Calculated properties

La2O5Se2Sn2 [I4/mmm, #139] | OFR2 | E_f -2.15 eV atom⁻¹
NTi [P63/mmc, #194] | MACE-MPA-0 (machine-learned potential) | volume per atom 9.9 Å3/atom [observed: NTi (Fm-3m): volume 9.49 Å³/atom (diffraction)]